| Formula | Space group | System | Functional | Result | experimental value |
|---|---|---|---|---|---|
| Ca₂Co₃Fe₂O₁₀ | P1 | - | r2SCAN meta-GGA | density 4.61 g/cm3; energy relative to the most stable decomposition products 40 meV/atom; cohesive energy 5.17 eV/atom | - |
| vacancy-ordered double perovskite rubidium hexaiodoplatinate | - | - | HSE06 hybrid DFT | computed Eg^dir 1.00 eV | band gap 1.33 eV (powder) |
| MgOsSi | P4/nmm | wavelength: 633, thickness: 10 | r2SCAN, from the optical spectrum | plasma frequency of the conduction electrons 3.37 eV | - |
| NiMn2Se4 | Fd-3m | - | r2SCAN meta-GGA | density 5.74 g/cm3; energy relative to the most stable decomposition products 15 meV/atom; cohesive energy 3.69 eV/atom; density of states at the Fermi level 0.48 per eV per atom | - |
| Rb₂TlAlF₆ | Fm-3m | - | HSE06 hybrid DFT | average volume per atom 18 A^3/atom | - |
| NaMgN | P4/nmm | - | r2SCAN meta-GGA | density 2.51 g/cm3; energy relative to the most stable decomposition products 86 meV/atom; cohesive energy 2.97 eV/atom | - |
| AgSnSbSe₃ | P3m1 | - | r2SCAN+rVV10 | density 6.56 g/cm3; energy relative to the most stable decomposition products 31 meV/atom; cohesive energy 3.21 eV/atom | - |
| scheelite-type NaIO4 | I41/a | compare: mixture | RPBE against the same mixture | E_RPBE(compound) − E_RPBE(competing-phase mixture) 145 meV/atom | - |